SCAN gives tetragonal NaF [I4/mmm, tetragonal] a calculated band gap of 6.01 eV. When NaF (Fm-3m) is measured, the optical gap is 10.71 eV.